At the HSE level, LiCuCdSiSe4 (I-4, No. 82) shows a computed lowest direct bandgap of 2.15 eV and a computed band gap including spin-orbit coupling of 2.07 eV.
At the HSE level, Zn2Ga2S5 (C2, No. 5) shows a computed lowest direct bandgap of 3.34 eV and a computed band gap including spin-orbit coupling of 3.33 eV.
At the HSE level, Li2CaLuMgAlN4 (P2_1/m, No. 11) shows a computed lowest direct bandgap of 3.26 eV and a computed band gap including spin-orbit coupling of 2.98 eV.
At the HSE level, CdAl3SiN5 (P2_1, No. 4) shows a computed lowest direct bandgap of 4.17 eV, a computed band gap including spin-orbit coupling of 3.99 eV, a D_calc of 4.42 g/cm³ and an E_compound − E_competing phases of 70 meV per atom.
According to HSE, ordered Cu2Ge0.5Si0.5S3 (Pc, No. 7) has a computed lowest direct bandgap of 1.71 eV, a computed band gap including spin-orbit coupling of 1.71 eV, a D_calc of 4.15 g/cm³ and an E_compound − E_competing phases of 2 meV per atom.
At the HSE level, Na2Li2ZnTeO6 (Fddd, No. 70) shows a computed lowest direct bandgap of 3.97 eV, a D_calc of 4.37 g/cm³ and an E_compound − E_competing phases of 38 meV per atom.
At the r²SCAN+rVV10 level, RaCu2Te2 (Pnma, No. 62) shows a computed lowest direct bandgap of 0.79 eV.
At the HSE level, Hf2Zr4SiBr12 (P-1, No. 2) shows a computed lowest direct bandgap of 0.48 eV.
At the HSE level, HfTe8Cl6 (P-1) shows a computed lowest direct bandgap of 1.40 eV.
At the HSE level, ordered K1.5Na0.5TeO3 (P-3, No. 147) shows a computed lowest direct bandgap of 4.68 eV.
According to HSE, InGaN2 (P-4m2) has a computed lowest direct bandgap of 0.80 eV and a computed band gap including spin-orbit coupling of 0.80 eV. Measurements on In0.5Ga0.5N (alloy, wurtzite, P63mc) find a band gap of 1.75 eV (film, 295 K, optical absorption).
At the HSE level, Na3Y4AgSe2S6 (R-3m, No. 166) shows a computed lowest direct bandgap of 3.06 eV and a computed band gap including spin-orbit coupling of 2.86 eV.
At the HSE level, Be2SnO4 (R-3, No. 148) shows a computed lowest direct bandgap of 4.33 eV and a computed band gap including spin-orbit coupling of 4.33 eV.
At the HSE level, Ca2RuCl6 (C2/m, No. 12) shows a computed lowest direct bandgap of 3.48 eV.
At the HSE level, Ga4As2O9 (Pbam, No. 55) shows a computed lowest direct bandgap of 4.86 eV, a computed band gap including spin-orbit coupling of 4.86 eV, a D_calc of 5.12 g/cm³ and an E_compound − E_competing phases of 14 meV per atom.
According to HSE06+D3, ScGeSe3 (R-3, No. 148) has a computed lowest direct bandgap of 1.92 eV, a computed band gap including spin-orbit coupling of 1.62 eV, a D_calc of 5.02 g/cm³ and an E_compound − E_competing phases of 13 meV per atom.
At the HSE level, La3Lu2Al3O12 (Ia-3d) shows a computed lowest direct bandgap of 5.04 eV.
At the HSE level, BaCu4Se3 (Cmcm) shows a computed lowest direct bandgap of 0.89 eV and a computed band gap including spin-orbit coupling of 0.67 eV.
At the HSE level, Zn2PtO4 (Imma, No. 74) shows a computed lowest direct bandgap of 2.75 eV and a computed band gap including spin-orbit coupling of 2.44 eV.
At the HSE level, AgZn2InS4 (I-42m) shows a computed lowest direct bandgap of 2.18 eV, a computed band gap including spin-orbit coupling of 2.17 eV, a D_calc of 4.50 g/cm³ and an E_compound − E_competing phases of 17 meV per atom. In the lab, Ag0.5In0.5ZnS2 (alloy) shows an optical gap of 1.95 eV (solid solution of ZnS and AgInS2).
At the r²SCAN level, Ag3ReO4Te (P2_12_12_1, No. 19) shows a computed lowest direct bandgap of 1.75 eV.
According to HSE, Pb4Ti2Ta2O13 (C2221) has a computed lowest direct bandgap of 2.77 eV, a D_calc of 8.70 g/cm³ and an E_compound − E_competing phases of -5 meV per atom.
According to HSE, ordered GeSe0.8S0.2 (C2/m, No. 12) has a computed lowest direct bandgap of 0.15 eV.
At the HSE level, spinel CdAl2O4 (Fd-3m, No. 227) shows a computed lowest direct bandgap of 4.48 eV.
At the r²SCAN level, ilmenite KSbO3 shows a computed lowest direct bandgap of 3.80 eV.
At the r²SCAN level, ordered Al2CSe0.5S0.5 (I-4, No. 82) shows a computed lowest direct bandgap of 1.87 eV.
At the HSE level, Zn5I2O12 (P312, No. 149) shows a computed lowest direct bandgap of 2.31 eV and a computed band gap including spin-orbit coupling of 2.22 eV.
At the HSE level, Sm2MgPdO6 (P2_1/c, No. 14) (remark: 4f levels left out) shows a computed lowest direct bandgap of 3.42 eV and a computed band gap including spin-orbit coupling of 3.38 eV.
At the HSE level, Ca5YWO5NF6 (P1, No. 1) shows a computed lowest direct bandgap of 4.68 eV and a computed band gap including spin-orbit coupling of 4.61 eV.
At the HSE level, HgCd2BeO4 (Pmn2_1, No. 31) shows a computed lowest direct bandgap of 1.28 eV and a computed band gap including spin-orbit coupling of 1.27 eV.
At the HSE level, PbAl2Si2O8 (P-3, No. 147) shows a computed lowest direct bandgap of 5.70 eV.
At the HSE level, MgSi2B12 (C2/m, No. 12) shows a computed lowest direct bandgap of 3.01 eV.